Task: estimate the r²SCAN+rVV10 result for Bi<sub>2</sub>CsClF<sub>6</sub> (space group Imm2).
Answer: volume per atom 18.5 Å^3/atom

Q: What does r²SCAN+rVV10 give for La3Ac3B2N7 (space group Cm)?
A: The volume per atom is 16.7 Å^3/atom.

Task: estimate the r2SCAN result for BiGeSbO<sub>6</sub> (space group P312).
Answer: volume per atom 12.8 Å^3/atom

Q: What does r2SCAN give for CaBaGe (space group Pnma)?
A: The volume per atom is 33.3 Å^3/atom.

Measurements on CrP (Pnma) find a volume of 12.47 Å³/atom (diffraction).
Q: What does r2SCAN give for CrP (space group P-6m2)?
A: The volume per atom is 12.1 Å^3/atom.

Q: What does r²SCAN+rVV10 give for Li3SbS3 (space group R3c)?
A: The volume per atom is 19.5 Å^3/atom.

Task: estimate the PBEsol result for Pd<sub>2</sub>LaSi<sub>2</sub> (space group I4/mmm).
Answer: volume per atom 17.8 Å^3/atom

Task: estimate the LDA result for BeLaSi (space group P-6m2).
Answer: volume per atom 19.2 Å^3/atom

Task: estimate the r²SCAN+rVV10 result for In<sub>5</sub>Ti<sub>2</sub> (space group P4/mbm).
Answer: volume per atom 21.3 Å^3/atom

Task: estimate the r²SCAN+rVV10 result for CdHgSiTe<sub>4</sub> (space group I-4).
Answer: volume per atom 33.7 Å^3/atom

Task: estimate the r2SCAN result for RhPdO<sub>2</sub> delafossite.
Answer: volume per atom 12.0 Å^3/atom

Task: estimate the r2SCAN result for RhLaGe (space group I4<sub>1</sub>md).
Answer: volume per atom 22.6 Å^3/atom

Q: What does LDA give for BeV<sub>2</sub>Ti<sub>2</sub>C<sub>4</sub> (space group P3m1)?
A: The volume per atom is 8.7 Å^3/atom.

Q: What does HSE06+D3 give for Mg<sub>2</sub>PoBr<sub>2</sub> (space group R-3m)?
A: The volume per atom is 26.4 Å^3/atom.

Q: What does r²SCANh give for NbGaSr<sub>2</sub>O<sub>6</sub> (space group I4/m)?
A: The volume per atom is 12.2 Å^3/atom.

Task: estimate the rev-vdW-DF2 result for Cu<sub>2</sub>PbTe<sub>3</sub> (space group P2<sub>1</sub>/m).
Answer: volume per atom 26.4 Å^3/atom